First-principles data

Bi4Pb7Te11Se2 (P-1, No. 2) / DFT (r2SCAN) / volume 36 Å³ per atom
Ti2N2F (C2/c, No. 15) / DFT (r2SCAN) / volume 11 Å³ per atom
MgSb2S4 (C2/m) / r2SCAN+rVV10 / volume 26 Å³ per atom
AlScBr6 (C2, No. 5) / r2SCAN+rVV10 / volume 29 Å³ per atom
RhFe2Mn (F-43m, No. 216) / DFT (r2SCAN) / volume 13 Å³ per atom
CrLi3F6 (R3, No. 146) / r2SCAN+U / volume 10 Å³ per atom
Al3Ta4Ti (I4/mcm, No. 140) / DFT (r2SCAN) / volume 17 Å³ per atom
RaNiO3 (Cmc2_1, No. 36), spin-unpolarized / r2SCAN+U / volume 16 Å³ per atom
Zn2AgBO4 (I-42m, No. 121) / DFT (r2SCAN) / volume 10 Å³ per atom
cubic strontium titanium trioxide / r2SCANh / volume 12 Å³ per atom [experiment: volume = 11.85 Å³/atom (diffraction)]
C40 Al2W / DFT (r2SCAN) / volume 15 Å³ per atom
U2Pa2C3 (C2/m, No. 12) / DFT (r2SCAN) / volume 17 Å³ per atom